compound; space group; method; predicted lowest Ce³⁺ 4f → 5d excitation energy [eV]
clinobarylite (BaBe2Si2O7); -; r²SCAN+U ΔSCF, scaled to measurement; 4.38
pseudowollastonite-type SrGeO3; C2/c, no. 15; r²SCAN+U ΔSCF, scaled to measurement; 3.71
LaPO4; P21/c; PBEsol ΔSCF, scaled to measurement; 4.50
double perovskite Ba2CaTeO6; -; r²SCAN+U ΔSCF, scaled to measurement; 3.41
SrB2S4; R-3; r²SCAN+U ΔSCF, scaled to measurement; 2.91
K2TlGdI6; P2_1/c, no. 14; PBEsol ΔSCF, scaled to measurement; 3.36
Sr2SF2; P-3m1, no. 164; r²SCAN+U ΔSCF, scaled to measurement; 3.41
Sr2Hf3O8; C2/m, no. 12; PBEsol ΔSCF, scaled to measurement; 3.85
BaY2Si2O7F2; P-1, no. 2; PBEsol ΔSCF, scaled to measurement; 3.65
La2Mg2GeO7; P-421m; r²SCAN+U ΔSCF, scaled to measurement; 3.34
BaZnF4; Cmc2_1, no. 36; r²SCAN+U ΔSCF, scaled to measurement; 4.72
Gd3Al5O12; Ia-3d; r²SCAN+U ΔSCF, scaled to measurement; 2.52
BaGd2Si3O10; P2_1/m, no. 11; r²SCAN+U ΔSCF, scaled to measurement; 3.74
Ba2ZnF6; I4/mmm, no. 139; r²SCAN+U ΔSCF, scaled to measurement; 4.06
Ba(SCN)2; C2/c; r²SCAN+U ΔSCF, scaled to measurement; 3.31
triclinic CaSi2O5; -; r²SCAN+U ΔSCF, scaled to measurement; 3.90
CaSiF6; R-3, no. 148; PBEsol ΔSCF, scaled to measurement; 4.64
NaBa4Al2B8O18Cl3; P4_2nm, no. 102; r²SCAN+U ΔSCF, scaled to measurement; 3.99
YF3; P-3c1, no. 165; r²SCAN+U ΔSCF, scaled to measurement; 4.98
Ca2SF2; P-3m1, no. 164; r²SCAN+U ΔSCF, scaled to measurement; 3.24
Na3GdI6; C2, no. 5; PBEsol ΔSCF, scaled to measurement; 3.33
LaGeBO5; P31; PBEsol ΔSCF, scaled to measurement; 4.28
Ca2YSbO6; P21/c; r²SCAN+U ΔSCF, scaled to measurement; 2.75
H-type La2Si2O7; -; r²SCAN+U ΔSCF, scaled to measurement; 3.74
Ca2SiB2O7; P-421m; r²SCAN+U ΔSCF, scaled to measurement; 3.50
SrB4O7; Pmn2_1, no. 31; PBEsol ΔSCF, scaled to measurement; 4.37
GdB3O6; C2/c; PBEsol ΔSCF, scaled to measurement; 4.62
K2Lu(CO3)(PO4); P21/m; r²SCAN+U ΔSCF, scaled to measurement; 3.91
SrHCl; P4/nmm, no. 129; r²SCAN+U ΔSCF, scaled to measurement; 3.69
Tl3GdI6; C2; r²SCAN+U ΔSCF, scaled to measurement; 3.20
La3YO6; R-3, no. 148; PBEsol ΔSCF, scaled to measurement; 3.23
GdBrF2; P2_1/m, no. 11; r²SCAN+U ΔSCF, scaled to measurement; 4.36